At the optPBE-vdW level, YTi2 in R-3m, No. 166 shows a volume of 22 Å³ per atom.

At the PET-OMAD-S (machine-learned potential) level, MoPt2-type VPt2 (biaxially strained by -0.75% in the (010) plane) shows a lowest optical phonon at the zone centre (negative if imaginary) of 109.8 cm⁻¹.

According to DFT-PBEsol, CuAg in P-6m2, No. 187 has an elastic constant C13 of 93.37 GPa, an elastic constant C33 of 224.6 GPa, an elastic constant C44 of 39.39 GPa, a Poisson's ratio (Hill average) of 0.359, a longitudinal speed of sound in a polycrystal of 4.368 km/s and a transverse speed of sound in a polycrystal of 2.046 km/s.

At the DFT-HSE06 level, AuAg in R-3m, No. 166 shows a density of states within about 0.2 eV of the Fermi level of 0.236 states/eV per atom and a mean Fermi velocity of 15.58 10⁵ m/s.

At the PET-MAD-S 1.6 (machine-learned potential) level, ordered AlAs0.5Sb0.5 in P3m1, No. 156 (biaxially strained by -2.4% in the (10-10) plane) shows a volume of 25 Å³ per atom.

According to PET-OMAD-S (machine-learned potential), Cd4Hg2Se4TeS in Cm, No. 8 has a bulk modulus of 49 GPa.

According to DFT-r2SCAN, VAu2 in Immm (remark: not the ground state; doubtful: it relaxed to a cell whose proportions differ from the given one's by over 8%) has a magnetic moment of 0.7 μB per atom.

At the HSEsol+SOC level, BaRuNiAs2 in I-4m2 shows a theoretical band gap of 0.0 eV.

According to DFT-HSE06, tungsten trioxide in Pbcm, No. 57 has a volume of 14 Å³ per atom. Experimentally, WO3 (P21/c) has a volume of 13.24 Å³/atom (diffraction).

According to DFT-r2SCAN, ScHfN2 in R-3m, No. 166 has a resistivity times mean free path, ρλ (in the basal plane) of 10.51 10⁻¹⁶ Ω m², a resistivity times mean free path, ρλ (along c) of 10.29 10⁻¹⁶ Ω m² and an energy relative to the P4/mmm structure of 3.10 meV/atom.

At the GW (G0W0 from PBE) level, Cd6S5Te in Cm, No. 8 shows a theoretical smallest direct gap of 1.077 eV.

According to DFT-HSE06, ordered Ba0.5Sr0.5Sc2S2Se2 in C222, No. 21 (under an applied pressure of 4 GPa) has a volume of 26 Å³ per atom.

At the DFT-HSE06 level, LiCdSb in P63mc shows a theoretical band gap of 0.7 eV.

At the DFT-r2SCAN level, Mg2Ti2Pd in I4/mmm, No. 139 shows a volume of 18 Å³ per atom.

At the DFT-r2SCAN level, HfNb2TaC4 in Pmmm, No. 47 shows an electron-phonon coupling constant λ of 0.905 and an electrons' mean free path at 300 K of 3.610 nm.

According to r2SCAN+SOC, Ag3VS3Se in R3m, No. 160 has a formation energy of -0.5 eV per atom.